DFT results

Experiment gives undoped TeO2 (P41212) a band gap of 3.58 eV (powder, 295 K, diffuse reflectance).
Q: What does hybrid DFT (HSE06) give for a silver-for-tellurium substitution in paratellurite (TeO₂) (1 of 16 replaced)?
A: The calculated widest gap near the Fermi level is 1.861 eV, the calculated gap between filled and empty levels is 0.839 eV, the net spin moment of the cell is 1 μB and the largest spin moment on one atom is 0.269 μB.

Task: estimate the OFR2 result for GaAgCa₂N (space group P2₁/m).
Answer: density of states within about 0.2 eV of the Fermi level 0.322 states/eV per atom

Q: What does DFT (r2SCAN) give for Zr3CoRh2Cu3Si6 (space group F222)?
A: The mean distance from Co to its 8 nearest neighbours is 2.466 Å.

Task: estimate the DFT (r2SCAN) result for Zr4VCN4 (space group I4mm).
Answer: lattice constant a 3.238 Å, lattice constant c 22.61 Å, density 6.778 g/cm³, mean distance to the nearest neighbour 2.203 Å and shortest distance between two atoms 2.097 Å

Task: estimate the r²SCAN+D3(BJ) result for a SnAgNb₄C₂(11-20) slab (space group P-6m2) (7.9 Å thin film).
Answer: work function 3.75 eV

Task: estimate the DFT (r2SCAN) result for Ga₃AlNPAs₂ (space group Cm).
Answer: density 4.790 g/cm³, mean distance to the nearest neighbour 2.144 Å, lattice constant a 7.523 Å, lattice constant b 7.532 Å, lattice constant c 6.471 Å and β of the conventional cell 125.4 °

Q: What does hybrid DFT (HSE06) give for ordered Al₀.₇₅Ga₀.₂₅P₀.₂₅Sb₀.₇₅ (space group Pm)?
A: The calculated band gap is 0.47 eV.

Task: estimate the DFT (r2SCAN) result for Nb₂Ba₂O₇ (space group C2/m).
Answer: lattice constant a 7.996 Å, lattice constant b 10.50 Å and lattice constant c 5.456 Å

Q: What does hybrid DFT (HSE06) give for the (100) surface of ZrTi2GeO8 (space group Cmm2) (9.7 Å film)?
A: The surface energy is 0.86 J/m².

Task: estimate the DFT-PBEsol result for Mn2CrCGe (space group I4/mcm) (remark: doubtful).
Answer: volume 10.7 Å³ per atom

Experimentally, MnGeN2 (Pna21) has a band gap of 2.5 eV (powder, diffuse reflectance) and an ordered moment of 3.5 μB (for Mn, 298 K).
Q: What does hybrid DFT (HSE06) give for MnGeN₂ (space group Pna2₁)?
A: The calculated widest gap near the Fermi level is 2.813 eV, the calculated gap between filled and empty levels is 2.813 eV and the largest spin moment on one atom is 4.167 μB.

Q: What does DFT-PBEsol give for zircon VGdO₄?
A: The largest spin moment on one atom is 6.811 μB.

Q: What does MS-PBEl give for MnNi2Al4 (space group R-3m)?
A: The density of states within about 0.4 eV of the Fermi level is 0.445 states/eV per atom, the spin polarisation near the Fermi level is -28.38 % and the largest spin moment on one atom is 3.058 μB.

Task: estimate the DFT-PBEsol result for a Ni₂Hf₂Mg(100) slab (space group P4/mbm) (14.4 Å thin film).
Answer: density of states within about 0.2 eV of the Fermi level 0.772 states/eV per atom

Q: What does DFT-PBEsol give for K2Al2SeSTe2 (space group C2)?
A: The formation energy is -0.92 eV per atom.

Task: estimate the hybrid DFT (HSE06) result for a TlAg₂AsS₄(010) slab (space group I222) (6.8 Å thin film).
Answer: electron affinity 3.35 eV